First-principles data

According to r²SCAN, orthorhombic CrTiO4 (Cmmm, orthorhombic) has a maximum local magnetic moment of 1.84 Bohr magnetons, a magnetisation μ_0M of 0.39 T, an absolute spin polarisation at the Fermi level of 100 % and an energy of the lowest non-ferromagnetic order relative to the ferromagnetic state of 24 meV per magnetic atom.

At the r²SCAN level, tetragonal SrRu2O4 (I4_1md, tetragonal) shows a maximum local magnetic moment of 1.12 Bohr magnetons, a magnetisation μ_0M of 0.00 T, an absolute spin polarisation at the Fermi level of 0.00 % and an energy of the lowest non-ferromagnetic order relative to the ferromagnetic state of -52 meV per magnetic atom.

According to r²SCAN, orthorhombic Y2CoSe (Cmcm, orthorhombic) has a maximum local magnetic moment of 1.57 Bohr magnetons, a magnetisation μ_0M of 0.00 T, an absolute spin polarisation at the Fermi level of 0.00 % and an energy of the lowest non-ferromagnetic order relative to the ferromagnetic state of -54 meV per magnetic atom.

According to r2SCAN+U, orthorhombic Cu5MnFe4In10O25 (Amm2, orthorhombic) (remark: the magnetic order is undecided) has a maximum local magnetic moment of 3.84 Bohr magnetons, a magnetisation μ_0M of 0.08 T and an energy of the lowest non-ferromagnetic order relative to the ferromagnetic state of -191 meV per magnetic atom.

At the r²SCAN level, trigonal Na7CaTi8Te16 (P-3m1, trigonal) (remark: the magnetic order is undecided) shows a maximum local magnetic moment of 1.06 Bohr magnetons, a magnetisation μ_0M of 0.12 T, an absolute spin polarisation at the Fermi level of 100 % and an energy of the lowest non-ferromagnetic order relative to the ferromagnetic state of 2 meV per magnetic atom.

At the r²SCAN level, Zr2Nb6Mn9Be2 (P-6m2) shows a maximum local magnetic moment of 3.06 Bohr magnetons, a magnetisation μ_0M of 0.11 T, an absolute spin polarisation at the Fermi level of 7 % and an energy of the lowest non-ferromagnetic order relative to the ferromagnetic state of -113 meV per magnetic atom.

At the r²SCAN level, hexagonal TiTa2Nb2S8 (P-6m2, hexagonal) shows a maximum local magnetic moment of 0.55 Bohr magnetons, a magnetisation μ_0M of 0.01 T and an absolute spin polarisation at the Fermi level of 49 %.

At the r2SCAN+U level, rhombohedral TlFeO2 (R-3c, rhombohedral) shows a maximum local magnetic moment of 3.67 Bohr magnetons, a magnetisation μ_0M of 0.00 T and an energy of the lowest non-ferromagnetic order relative to the ferromagnetic state of -311 meV per magnetic atom.

According to r²SCAN, hexagonal CoPt (P6_3/mmc, hexagonal) has a maximum local magnetic moment of 2.16 Bohr magnetons, a magnetisation μ_0M of 1.01 T, an absolute spin polarisation at the Fermi level of 65 % and an energy of the lowest non-ferromagnetic order relative to the ferromagnetic state of 75 meV per magnetic atom. In the lab, CoPt (L1_0, P4/mmm) shows a saturation magnetisation of 1.01 T (298 K). In the lab, CoPt (P4/mmm) shows an ordered moment of 1.7 μB (powder, for Co, neutron diffraction).

At the r²SCAN level, tetragonal CaLuCo2C2 (P-4m2, tetragonal) shows a maximum local magnetic moment of 1.45 Bohr magnetons, a magnetisation μ_0M of 0.00 T, an absolute spin polarisation at the Fermi level of 0.00 % and an energy of the lowest non-ferromagnetic order relative to the ferromagnetic state of -59 meV per magnetic atom.

At the r2SCAN+rVV10 level, FeIrGa (Pnma) shows a maximum local magnetic moment of 3.10 Bohr magnetons, a magnetisation μ_0M of 0.96 T, an absolute spin polarisation at the Fermi level of 29 % and an energy of the lowest non-ferromagnetic order relative to the ferromagnetic state of 52 meV per magnetic atom.

According to r²SCAN, orthorhombic Pa2CrSi2 (Cmmm, orthorhombic) has a maximum local magnetic moment of 2.96 Bohr magnetons, a magnetisation μ_0M of 0.00 T, an absolute spin polarisation at the Fermi level of 0.00 % and an energy of the lowest non-ferromagnetic order relative to the ferromagnetic state of -57 meV per magnetic atom.

At the r²SCAN level, orthorhombic MgVSiO4 (Pnma, orthorhombic) shows a maximum local magnetic moment of 2.19 Bohr magnetons, a magnetisation μ_0M of 0.00 T and an energy of the lowest non-ferromagnetic order relative to the ferromagnetic state of -148 meV per magnetic atom.

At the r²SCAN level, GaRuO4 (P21/c) shows a maximum local magnetic moment of 1.40 Bohr magnetons, a magnetisation μ_0M of 0.00 T and an energy of the lowest non-ferromagnetic order relative to the ferromagnetic state of -157 meV per magnetic atom.

At the r2SCAN+U level, SrAcFeReO6 (P4/mmm) shows a maximum local magnetic moment of 3.82 Bohr magnetons and an energy of the lowest non-ferromagnetic order relative to the ferromagnetic state of -291 meV per magnetic atom.

At the GGA-PBEsol level, tetragonal YFe2Ge2 (I4/mmm, tetragonal) shows a maximum local magnetic moment of 1.17 Bohr magnetons, a magnetisation μ_0M of 0.00 T, an absolute spin polarisation at the Fermi level of 0.00 % and an energy of the lowest non-ferromagnetic order relative to the ferromagnetic state of -16 meV per magnetic atom.